compound & symmetry & case & lab value & functional & volume [A^3/atom] \\
\hline
GaB4P5 & R3m & -1% biaxial strain in the (0001) plane & - & PBEsol & 13 \\
Sr2CrTaO6 & Fm-3m & no spin & - & r2SCAN & 12 \\
Mg$_2$Hg$_3$S$_4$Se & Imm2, #44 & - & - & PBEsol & 25 \\
Li$_6$TaBiO$_8$ & Fmm2, #42 & -1% uniaxial strain along [010] & - & PBEsol & 10 \\
BaMgF4 & Cmcm & - & BaMgF4 (Cmc21): volume 14.47 Å³/atom (150 K, diffraction) & PBEsol & 14 \\
VO$_2$ (vanadium dioxide) & Pbcn, #60 & - & VO2 (P21/c): volume 9.84 Å³/atom (diffraction) & PBEsol & 10 \\
Cu2ZnGeTe4 & I-4 & +1.5% uniaxial strain along [001] & - & optPBE-vdW & 29 \\
RbNbO$_3$ (rubidium niobate) & R3m, #160 & - & RbNbO3 (P-1): volume 17.24 Å³/atom (diffraction) & MN15 & 13 \\
Co$_7$Cu & Imm2, #44 & - & - & EAM (force field) & 11 \\
Y$_6$Al$_2$CN & P4/mmm, #123 & - & - & SevenNet-0 (machine-learned potential) & 23 \\
Ag2AlGaO4 & R-3m & - & - & HSE12s & 11 \\
NaCuH$_2$S$_2$ & Pm, #6 & - & - & r2SCAN & 16 \\
IrCu3 & C2/m & +2% biaxial strain in the (001) plane & - & r2SCAN & 12 \\
KMgBiI6 & P312 & - & - & PBEsol & 43 \\
MgGeP$_2$ (magnesium germanium phosphide) & I$\bar{4}$2d, #122 & - & - & HSE06 & 22 \\
AuRh$_7$ & Fm$\bar{3}$m, #225 & -2.4% uniaxial strain along [110] & - & HSE06 & 14 \\